Calculated properties

PBEsol predicts that tetragonal In₂CS [I4̄2d] has a calculated E_gap of 0.64 eV. HSE06 predicts that tetragonal CsRbH₂Cl₄ [I422] (external pressure of 1.5 GPa) has an effective mass of electrons of 0.42 mₑ. rev-vdW-DF2 gives monoclinic Sn₃TiS₄Se₄ [P2/m] a ΔEf of -0.60 eV/atom. PBEsol predicts that hexagonal BaS (barium monosulfide) [P6₃mc] (remark: doubtful: the cell is unstable against strain in DFT) has an elastic stiffness c11 of 34.96 GPa, an elastic stiffness c12 of 59.04 GPa, an elastic stiffness c13 of 6.70 GPa, an elastic stiffness c33 of 46.32 GPa and an elastic stiffness c44 of 9.49 GPa. PET-OMat-S (machine-learned potential) gives tetragonal Pt₅PdZn₄ [P4/mmm] a ΔEf of -0.47 eV/atom. r2SCAN gives trigonal Ru₃Ir [P3m1] an electronic density of states near the Fermi level (within about 0.4 eV) of 0.796 states/eV per atom. MS-B86bl predicts that trigonal Sr₂Ni₃ [P3̄m1] has a ΔEf of -0.02 eV/atom. optPBE-vdW predicts that orthorhombic ZrSnTe₄ [Imm2] has a mean atomic volume of 31.9 Å³/atom. PBEsol gives tetragonal Ti₄ZrC₄ [I4/m] a ΔEf of -0.87 eV/atom. SevenNet-0 (machine-learned potential) gives orthorhombic Sc₆IrCo₅ [Cmmm] a K0 of 149 GPa. HSE06 gives Gd2S2Te [P-3m1] (on the lattice of Ac2S2Te) a magnetization M of 2.80 μ_B/atom. vdW-DF gives orthorhombic BaSr₂PdO₅ [Immm] an electronic density of states near the Fermi level (within about 0.2 eV) of 0.355 states/eV per atom. MACE-MPA-0 (machine-learned potential) predicts that tetragonal Zr₂FeRh [P4/mmm] has a GH of 42.89 GPa, a VRH-averaged elastic modulus E of 116.8 GPa, a total-energy difference E − E_Cmmm of -12.25 meV atom⁻¹, a Hill-averaged Poisson ratio of 0.361, a longitudinal acoustic velocity (polycrystalline average) of 4.858 km/s and a transverse acoustic velocity vT in polycrystalline form of 2.263 km/s. GW (G0W0@PBEsol) gives SnZnSSe [P3m1] a calculated E_gap of 1.52 eV. PBEsol gives rhombohedral La₂Co [R3̄m] (remark: doubtful) a unit cell dimension c of 17.45 Å. SG4 gives TiNiCu2 [P21/m] (-1% biaxial strain in the (001) plane) an electronic density of states near the Fermi level (within about 0.2 eV) of 0.686 states/eV per atom. Measurements on CdSe (P63mc) find a volume of 28.05 Å³/atom (diffraction). r2SCAN predicts that B1 cadmium(II) selenide has a mean atomic volume of 23.0 Å³/atom. r2SCAN gives trigonal RbLiPtF₆ [P312] a ΔEf of -2.34 eV/atom. r2SCAN gives tetragonal Pd₈Mn [I4/mmm] a transverse acoustic velocity vT in polycrystalline form of 2.364 km/s and a θD from the mean sound velocity of 321.1 K. PBEsol predicts that triclinic Ir₄Al₅ [P1̄] (remark: doubtful: it relaxed to a cell whose proportions differ from the given one's by over 8%) has a ΔEf of -0.59 eV/atom. PBEsol predicts that monoclinic Zr₅VC₆ [C2/m] (-0.75% (001) biaxial strain) has an electronic density of states near the Fermi level (within about 0.4 eV) of 0.280 states/eV per atom, a ΔE vs. the undeformed cell of 2.461 meV atom⁻¹ and a half-trace of the in-plane stress tensor (compression negative) of -3.958 GPa. r2SCAN gives hexagonal Cu₁₀AlPt [P6̄2m] a calculated E_gap of 0.00 eV. PBEsol predicts that tetragonal Fe₂Ru₉Cu [P4/mmm] (-0.75% (001) biaxial strain) has an out-of-plane strain normal to (001) of 0.755 %. Stillinger-Weber (force field) gives CdHg2Zn2Te5 [R3m] a GH of 17.81 GPa, a VRH-averaged elastic modulus E of 47.45 GPa, an elastic stiffness c11 of 77.74 GPa, an elastic stiffness c12 of 36.78 GPa, an elastic stiffness c13 of 31.77 GPa and an elastic stiffness c33 of 70.33 GPa. PBEsol gives cubic FeNi₃S₄ [P4̄3m] (+3% (001) biaxial strain) a magnetization M of 0.08 μ_B/atom. TPSS predicts that tetragonal Ge₂Si [I4/mmm] has an electronic density of states near the Fermi level (within about 0.2 eV) of 0.428 states/eV per atom and a mean Fermi speed of 11.78 10⁵ m/s. rev-vdW-DF2 predicts that rhombohedral HgCdSTe [R3m] (+2% (0001) biaxial strain, out-of-plane dimension fixed) has a ΔE vs. the undeformed cell of 7.053 meV atom⁻¹ and a half-trace of the in-plane stress tensor (compression negative) of 1.715 GPa. LDA gives CaAg6Ge2 [P4/mmm] (+2% biaxial strain in the (001) plane) an electronic density of states near the Fermi level (within about 0.2 eV) of 0.282 states/eV per atom. optB88-vdW predicts that Co3Ir [P3m1] has a magnetization M of 1.19 μ_B/atom. PET-OMat-S (machine-learned potential) gives tetragonal Hf₃Ti₃Ni₄Zn₂ [I4mm] (I4mm atomic arrangement with 44% mixed pairs) a mean atomic volume of 15.5 Å³/atom. r2SCAN gives PtIr4Al5 [P4/m] a mean atomic volume of 13.6 Å³/atom. MACE-MPA-0 (machine-learned potential) predicts that trigonal Fe₃Co₃Pd₄ [P3m1] (remark: without LO-TO splitting) has a top zone-centre optical mode of 243 cm-1.